DFT results

rhombohedral ClOPu (space group R3̄m, No. 166) / r2SCAN+rVV10 / volume per atom 20.9 Å3/atom [experiment: ClOPu (P4/nmm): volume 18.22 Å³/atom (diffraction)]
cubic AgF₆InTl₂ (space group Fm3̄m, No. 225) / r2SCAN / conduction-band density-of-states effective mass 1.4 m0 / conduction band effective density of states Nc at room temperature 4.2e+19 per cm³ / energy separation between the two lowest conduction bands 1.01 eV / mh 2.6 m0 / valence band DOS mass 12 m0 / effective DOS Nv (T = 300 K) 1e+21 per cm³
tetragonal GeNi₂Ti₅ (space group I4/mcm, No. 140) / r2SCAN / real relative permittivity (n² − k²) at 633 nm 2.3 / imaginary dielectric function ε2(633 nm) 19
orthorhombic CuSrTe₃Y (space group Pnma, No. 62) / r2SCAN+rVV10 / b-axis hole mass mh,b 0.34 m0 / m*h,a 0.65 m0 / effective mass of holes in the c direction 1.2 m0
monoclinic Ca₃Cl₂O₄Si (space group P2₁/c, No. 14) / r2SCAN shifted to the HSE06 gap / RI (long-wavelength limit) 1.68 / high-frequency dielectric constant ε∞ 2.83 / refractive index n (λ = 589 nm) 1.70 / birefringence Δn at long wavelengths 0.019 / 589 nm birefringence 0.020 / Abbe's number 54
LaRhGa4 (space group Pmma) / r2SCAN / lanthanum 5d occupation number per atom 2.2 / mean energy of the filled lanthanum 5d states measured from the Fermi level -2.96 eV / lanthanum 4f occupation number per atom 0.2 / mean energy of the filled lanthanum 4f states measured from the Fermi level -1.80 eV / rhodium 4d occupation number per atom 8.3 / mean energy of the filled rhodium 4d states measured from the Fermi level -3.49 eV
orthorhombic Mg₄SrZn (space group Pmma, No. 51) / r2SCAN / average Bader volume per Sr atom 23.4 Å^3 / average Bader volume per Mg atom 19.0 Å^3 / average Bader volume per Zn atom 53.6 Å^3
cubic AlCuHfPd (space group F4̄3m, No. 216) / r2SCAN / real relative permittivity (n² − k²) at 633 nm -5.1 / imaginary dielectric function ε2(633 nm) 15
orthorhombic Sc₂SeZr (space group Cmcm, No. 63) / r2SCAN / absorption cross section per particle volume (C_abs/V) for a small sphere immersed in water, 400 to 700 nm 17 μm²/μm³ / absorption cross section per particle volume (C_abs/V) for a small sphere immersed in water, 700 to 1350 nm 6.1 μm²/μm³
orthorhombic C₂LuNi (space group Amm2, No. 38) / r2SCAN / elastic modulus c11 236 GPa / elastic modulus c12 64.8 GPa / elastic modulus c13 80.2 GPa / elastic modulus c22 437 GPa / elastic modulus c23 187 GPa / elastic modulus c33 371 GPa
rhombohedral Al₁₂Mg₁₆Mo (space group R3m, No. 160) / r2SCAN / shortest Al–Al distance 2.59 Å / minimum magnesium–molybdenum bond distance d_min 2.75 Å / minimum magnesium–aluminum bond distance d_min 2.87 Å / shortest Mg–Mg distance 2.97 Å
cubic AlCoIrMg (space group F4̄3m, No. 216) / r2SCAN / volume per atom 13.5 Å3/atom
orthorhombic AuBaMg₂ (space group Cmcm, No. 63) / r2SCAN / Ba 5d projected DOS at the Fermi level (states/eV per Ba atom) 0.90 / Au 5d projected DOS at the Fermi level (states/eV per Au atom) 0.042
monoclinic AgSbSe₄Sn₂ (space group P2/m, No. 10) / r2SCAN+rVV10 / reflectance trough wavelength 430 nm / reflectance at the dip 54 %
La2ScRh4Ge3 (space group P-4m2) / r2SCAN / formation enthalpy -0.99 eV per atom
rhombohedral Ge₂Sr (space group R3̄m, No. 166) / r2SCAN / Sr 4d projected DOS at the Fermi level (states/eV per Sr atom) 0.23 / Ge 4s projected DOS at the Fermi level (states/eV per Ge atom) 0.012 / Ge 4p projected DOS at the Fermi level (states/eV per Ge atom) 0.048
Mg3As2 (space group Ia-3) / r2SCAN / rigidity modulus 30.8 GPa / E-modulus 77.8 GPa / Poisson's ratio 0.26 / density 3.13 g/cc / modulus of hydrostatic compression 54.5 GPa / Ranganathan–Ostoja-Starzewski anisotropy index 0.28 [experiment: density 3.148 g/cm³ (cubic, 298 K)]
trigonal Al₃Br₁₂La (space group P3₁21, No. 152) / r2SCAN+rVV10 / calculated bandgap 3.34 eV
Ca2TiPt7P3 (space group I-4m2) / r2SCAN / L* value 77 / color coordinate a* 0.00 / colour coordinate b* 2 / metric chroma C*ab 2
orthorhombic Ba₂Bi₂Zn (space group Cmc2₁, No. 36) / r2SCAN+rVV10 / splitting of the top two valence bands 0.11 eV
orthorhombic CaSrZn₂ (space group Pmc2₁, No. 26) / r2SCAN / spectral width of the indefinite-permittivity range 0.00 eV / average interband ε₂ between 800 and 2500 nm 32
OsBr6F2 (space group P21/c) / r2SCAN+rVV10 / minimum osmium–fluorine bond distance d_min 1.89 Å / minimum osmium–bromine bond distance d_min 2.48 Å / shortest Br–Br distance 2.51 Å
tetragonal Ga₂MoNi₉ (space group P4/mmm, No. 123) / r2SCAN / real relative permittivity (n² − k²) at 633 nm -8.9 / imaginary dielectric function ε2(633 nm) 33
monoclinic Cl₆CuHK₂ (space group P2₁/c, No. 14) / r2SCAN+rVV10 / me* (13° from c*) 1.3 m0 / electron effective mass in a direction tilted 13 degrees from the a axis 2.2 m0 / electron effective mass along the b axis 2.6 m0